{"formula": "tetragonal AgZn₂GaTe₄", "sg": "I4̄2m", "xc": "HSE06+D3", "ΔHf [eV per atom]": -0.4}
{"formula": "scheelite hafnium germanate", "xc": "r²SCAN", "volume per atom [A^3/atom]": 10, "experiment": "volume = 10.34 Å³/atom (diffraction)"}
{"formula": "hexagonal CaIn₂", "sg": "P6₃/mmc", "xc": "r2SCAN, with independent particles", "imaginary part of the film's refractive index at 365 nm": 3.34, "n_film(365 nm)": 1.89}
{"formula": "zircon-type holmium phosphate", "xc": "HSE06", "remark": "4f levels left out", "theoretical minimum direct band gap [eV]": 8.13}
{"formula": "monoclinic silicon disulfide (SiS₂)", "sg": "P2₁/c", "xc": "ensemble Monte Carlo (on r2SCAN's valleys corrected by HSE06)", "drop in electron drift velocity from its peak to its value at twice the peak field [%]": 12, "electron peak velocity v_peak [10⁷ cm/s]": 1.00, "electric field to reach 90% of the maximum electron drift velocity [kV/cm]": 110, "electron drift mobility in the field direction from Monte Carlo simulation [cm2/V·s]": 170, "average electron energy at 100 kV/cm [eV]": 0.068, "transient electron drift velocity averaged over the initial 50 nm at 100 kV/cm [10⁷ cm/s]": 0.833}
{"formula": "orthorhombic K₂AgVSe₄", "sg": "Fddd", "xc": "r²SCAN", "density ρ [g/cm^3]": 3.94, "energy relative to competing phases [meV/atom]": -27, "cohesion energy [eV per atom]": 3.43}
{"formula": "trigonal InGeO₃", "sg": "P3̄1m", "case": "bands: hse06, direction: fastest, kelvin: 300, field: 100, length: 50, height: 0.43", "xc": "ensemble Monte Carlo (on r2SCAN's valleys corrected by HSE06, with an input set by hand)", "remark": "with an input chosen by hand", "transient electron drift velocity averaged over the initial 50 nm at 100 kV/cm [10⁷ cm/s]": 1.59, "electron drift mobility in the field direction from Monte Carlo simulation [cm2/V·s]": 340}
{"formula": "tetragonal Fe₅Al₄", "sg": "I4/mmm", "case": "(110) surface", "xc": "r²SCAN", "specific surface energy [J/m^2]": 1.7}
{"formula": "tetragonal CdSnSb₂", "sg": "I4̄2d", "xc": "GGA-PBEsol", "density ρ [g/cm^3]": 5.75, "energy relative to competing phases [meV/atom]": 27, "N(EF) [per eV per atom]": 0.00}
{"formula": "CaAg2Ge2", "sg": "I4/mmm", "xc": "GGA-PBEsol", "modulus of rigidity (G) [GPa]": 32, "Young's modulus [GPa]": 85}
{"formula": "monoclinic CsSbSe₂", "sg": "P2₁/c", "xc": "an independent-particle absorption spectrum (r2SCAN, shifted to HSE06's gap)", "long-wavelength birefringence in the independent-particle approximation": 0.468, "polarization anisotropy of the absorption onset [eV]": 0.24, "index of refraction n(λ → ∞) at the independent-particle level": 2.54, "ε∞ (IPA)": 6.45, "theoretical blueshift of the optical absorption onset from the electronic band gap [eV]": 0.28}
{"formula": "orthorhombic BaAu₃Cd₂", "sg": "Cmcm", "xc": "r²SCAN", "compression modulus [GPa]": 55}
{"formula": "Mg3(BO3)F3", "sg": "P63/m", "xc": "HSE06", "phonon thermal conductivity along a at 300 K from the BTE with HSE06 force constants [W m⁻¹ K⁻¹]": 7.47, "HSE06-BTE κl ∥ b at 300 K [W m⁻¹ K⁻¹]": 7.47, "lattice thermal conductivity along the c axis at 300 K (BTE, HSE06) [W m⁻¹ K⁻¹]": 18.68, "κ-weighted median phonon MFP (HSE06, BTE, 300 K) [nm]": 19.6, "mean phonon thermal conductivity κph at 300 K for isotopically pure material (Boltzmann transport, HSE06) [W m⁻¹ K⁻¹]": 11.52, "HSE06-BTE ratio of four-phonon to total scattering for heat-conducting modes at T = 300 K [%]": 6.1}
{"formula": "orthorhombic YPdAu₂", "sg": "Pmmn", "case": "(001) surface", "xc": "r²SCAN", "work function φ [eV]": 4.5}
{"formula": "2H-tin disulfide", "xc": "HSE06", "theoretical minimum direct band gap [eV]": 2.74, "experiment": "smallest direct gap = 2.88 eV (optical measurement)"}
{"formula": "monoclinic Na₂ZrTe₃", "sg": "C2/m", "xc": "HSE06", "theoretical minimum direct band gap [eV]": 1.55}
{"formula": "Ca3HgO4", "sg": "Pmmn", "xc": "r²SCAN", "compression modulus [GPa]": 95}
{"formula": "NiP3", "sg": "Im-3", "xc": "r²SCAN", "compression modulus [GPa]": 127}
{"formula": "LiGaS2", "sg": "Pna21", "xc": "phonons at Γ and the response to a field (r2SCAN+rVV10)", "low-frequency dielectric constant used as input to AMSET": 7.2, "effective polar-mode energy Epo [meV]": 48}
{"formula": "cubic magnesium orthosilicate (Mg₂SiO₄)", "sg": "Fd3̄m", "case": "temperature: 300, grain: 50", "xc": "Boltzmann equation in r2SCAN", "mean κ_lat at T = 300 K obtained by solving the phonon Boltzmann equation with r2SCAN force constants [W m⁻¹ K⁻¹]": 33.36, "lattice contribution to the thermal conductivity along the least conducting axis at 300 K, calculated by solving the BTE with the r²SCAN functional [W m⁻¹ K⁻¹]": 33.36, "ratio of κL in the most conductive direction to that in the least conductive at 300 K (Boltzmann transport, r²SCAN)": 1.00, "r2SCAN Boltzmann-equation mean phonon linewidth relative to frequency at 300 K [%]": 0.79, "Wigner coherence term as a fraction of the total lattice thermal conductivity at 300 K (r2SCAN, Boltzmann transport) [%]": 1.96, "mean phonon thermal conductivity κph at 300 K and 50 nm grain size calculated with the r2SCAN functional [W m⁻¹ K⁻¹]": 15.0, "experiment": "Mg2SiO4 (forsterite, Pnma): thermal conductivity = 5.15 W/(m K) (295 K)"}
{"formula": "rhombohedral Bi₄SeS₂", "sg": "R3̄m", "xc": "r2SCAN+rVV10, with independent particles", "imaginary part of the film's refractive index at 193 nm": 1.45, "n_film(193 nm)": 0.79}
{"formula": "tetragonal Ba₄Zr₃O₁₀", "sg": "I4/mmm", "xc": "HSE06", "theoretical minimum direct band gap [eV]": 4.90, "density ρ [g/cm^3]": 6.16, "energy relative to competing phases [meV/atom]": 0}
{"formula": "triclinic Cu₃Nb₂O₈", "sg": "P1̄", "xc": "r2SCAN+U", "density ρ [g/cm^3]": 5.59, "energy relative to competing phases [meV/atom]": 16}
{"formula": "monoclinic LiNi₄O₈", "sg": "C2/m", "xc": "r2SCAN+U", "density ρ [g/cm^3]": 4.64, "energy relative to competing phases [meV/atom]": 82}
{"formula": "CoTi2O2(PO4)2", "sg": "P21/c", "xc": "r2SCAN+U", "r2SCAN+U BTE phonon MFP at 50% thermal conductivity accumulation at 300 K [nm]": 25.4, "four-phonon contribution to the total scattering rate of heat-carrying phonons at 300 K (BTE, r2SCAN+U) [%]": 8.0, "fraction of bulk lattice thermal conductivity retained at a grain size of 50 nm (300 K, r2SCAN+U) [%]": 66.6}
{"formula": "orthorhombic Ba₅Nb₂O₁₀", "sg": "Cmc2₁", "case": "wavelength: 1064", "xc": "at 1064 nm, r2SCAN carried to HSE06's gap by Miller's rule", "maximum phase-matched d_eff at 1064 nm [pm/V]": 0.95, "phase-matched figure of merit d_eff²/n³ at 1064 nm [pm²/V²]": 0.12, "powder SHG coefficient at 1064 nm [pm/V]": 1.11, "maximum SHG coefficient d for parallel pump and harmonic polarizations at 1064 nm [pm/V]": 1.56}
{"formula": "tetragonal ZrPt₈", "sg": "I4/mmm", "xc": "r²SCAN", "ΔHf [eV per atom]": -0.5}
{"formula": "weberite-type calcium pyroantimonate", "xc": "r²SCAN", "electronic contribution to the dielectric constant": 3.66, "min. optical phonon freq. (Γ point) [cm^-1]": 82, "highest zone-centre vibrational frequency including the LO shift [cm^-1]": 837}
{"formula": "orthorhombic TlGdMo₂O₈", "sg": "Pbcn", "xc": "r2SCAN+U", "volume per atom [A^3/atom]": 16}
{"formula": "rhombohedral CaHgO₂", "sg": "R3̄m", "xc": "HSE06", "theoretical minimum direct band gap [eV]": 4.25, "theoretical E_gap with SO coupling [eV]": 3.74}
{"formula": "xenotime-type scandium phosphate", "xc": "r²SCAN", "κph,a (300 K, r2SCAN BTE) [W m⁻¹ K⁻¹]": 14.41, "phonon thermal conductivity along b at 300 K from r²SCAN Boltzmann transport calculations [W m⁻¹ K⁻¹]": 14.41, "c-axis κ_lat at 300 K from first-principles Boltzmann transport (r²SCAN) [W m⁻¹ K⁻¹]": 22.28, "phonon mean free path at 50% cumulative lattice thermal conductivity at 300 K (BTE, r2SCAN) [nm]": 29.3, "isotropic average of the lattice thermal conductivity tensor at 300 K without isotopic disorder (phonon Boltzmann equation, r2SCAN meta-GGA) [W m⁻¹ K⁻¹]": 17.06, "fractional four-phonon contribution to the inverse lifetime of heat-carrying phonons at 300 K from Boltzmann transport theory at the r2SCAN level [%]": 6.4}
{"formula": "stannite-type CuZn₂GaS₄", "case": "temperature: 300, mass of: Ga, mass: 27.0", "xc": "Boltzmann equation in r2SCAN, with Ga's mass set to 27", "average lattice thermal conductivity at 300 K (BTE, r2SCAN) with the atomic mass of one element changed [W m⁻¹ K⁻¹]": 13.01, "largest eigenvalue of κ_lat (r2SCAN, phonon BTE, T = 300 K, one element's mass altered) [W m⁻¹ K⁻¹]": 13.48, "lowest directional κL at 300 K (r2SCAN, phonon BTE, mass of one element altered) [W m⁻¹ K⁻¹]": 12.77, "ratio of κph along the most conductive direction to that along the least conductive at 300 K with one element assigned a different mass (Boltzmann transport, r²SCAN meta-GGA)": 1.06, "κ_lat (avg., isotopically pure, 300 K, r2SCAN-BTE, mass of one element modified) [W m⁻¹ K⁻¹]": 13.18, "mean phonon Γ/ω at 300 K (r2SCAN BTE, atomic mass of one species altered) [%]": 2.27}